Calculations on Pd6GeSi2 (P3) with GGA-PBE yield a lattice parameter a of 6.638 Å and a lattice parameter c of 3.482 Å.

With HSE, we obtain for SrCdSnH2(11-20) surface (P3m1) (slab thickness = 14.2 Å) an electron affinity of 3.68 eV.

Calculations on WMoN(110) surface (P2/m) (slab thickness = 7.4 Å) with r²SCAN yield a specific surface energy of 2.47 J m-2.

Calculations on Th2Ga (I4/mcm) with r²SCAN yield an average DOS within approximately ±0.4 eV of the Fermi level of 0.983 states/eV per atom.

Calculations on Zn5S4Te (I-4m2) with PET-OMat-S (machine-learned potential) yield an elastic stiffness coefficient c44 of 37.96 GPa.

With GGA-PBEsol, we obtain for CdP4(010) surface (P2_1/c) (slab thickness = 5.1 Å) (remark: doubtful: the cells may differ in a second way, such as a distortion that only some of them made, so their differences needn't come from the stated change) a computed min. direct gap of 0.686 eV. In experiments on bulk CdP4 (P21/c), the band gap is 0.91 eV.

With DFT-LDA, we obtain for the V_O^0 defect in β-MnO2 (P4_2/mnm) (supercell of 24 atoms, under oxygen-rich conditions) (remark: doubtful: it includes the strain energy of another functional's geometry) an E_form of 3.51 eV.

Calculations on B substituting for C in rock-salt HfC (Fm-3m) (1 in 16) with GGA-PBE yield a substitution energy E_sub of 1.26 eV.

With DFT-LDA, we obtain for Ti3Ta2Si3 (Ama2) an average DOS within approximately ±0.4 eV of the Fermi level of 0.763 states/eV per atom.

With HSE, we obtain for Na3ClI2(11-20) surface (P-3m1) (slab thickness = 4.4 Å) an electron affinity of 2.06 eV.

Calculations on RhCuAl4 (I422) with DFT-LDA yield a ΔHf of -0.45 eV per atom.

Calculations on Pd substituting for Ni in NiRu3Al4 (Im-3m) (1 in 4) with DFT-LDA (remark: doubtful) yield an average DOS within approximately ±0.4 eV of the Fermi level of 0.526 states/eV per atom.

Calculations on LuAuGe(11-20) surface (P6_3mc) (slab thickness = 8.7 Å) with DFT-LDA yield a specific surface energy of 1.61 J m-2.

Calculations on Zn2SeTe(11-20) surface (P3m1) (slab thickness = 6.3 Å) with PET-OMat-S (machine-learned potential) yield a specific surface energy of 0.21 J m-2.

With PW91, we obtain for BaCuP (P6_3/mmc) an average DOS within approximately ±0.2 eV of the Fermi level of 0.149 states/eV per atom.

With PET-OMAD-S+D3(BJ) (machine-learned potential), we obtain for Bi3SbS6 (Cm) (remark: doubtful: the cell and its end members may not have kept one structure) an enthalpy of mixing ΔH_mix from the C2/m end members Sb2S3 and Bi2S3 of 8.879 meV/atom.

Calculations on the N_O defect in WO3 (Pm-3m) (16.7% N doping) with r²SCAN yield a total spin magnetic moment of the cell of 1 μ_B.

Calculations on the Ga_Al defect in LiAlO2 (P4_12_12) (substituted fraction x = 1/8) with GGA-PBEsol yield a substitution energy E_sub of 2.84 eV.

Calculations on AlGa3Te2SeS (P3m1) with HSEsol yield a computed bandgap of 1.17 eV.

With r²SCAN, we obtain for Cs2Ag2TiTe4 (P4_2/mcm) a lattice parameter a of 6.553 Å, a lattice parameter c of 15.30 Å, a ρ_calc of 5.256 g/cm³, a mean nearest-neighbour distance of 2.968 Å and an avg. distance from Cs to its 18 NNs of 4.299 Å.

Calculations on the (100) surface of HfTiSi2 (Pmn21) (3.7 Å film) with PW91 yield an E_vac − EF of 4.17 eV.

With r²SCAN, we obtain for the Ga_i^0 defect in Ga2AlP2As (P3m1) (pure-element reservoirs, 24-atom supercell) (remark: doubtful: it includes the strain energy of another functional's geometry) an E_form of 3.54 eV.

Calculations on the V_Cs^0 defect in Cs2SnI6 double perovskite (pure-element reservoirs, 36-atom supercell) with vdW-DF-cx (remark: doubtful: it includes the strain energy of another functional's geometry) yield an E_form of 5.15 eV.

With r²SCAN, we obtain for ZrTaW2Si8 (C222) a computed bandgap of 0.00 eV.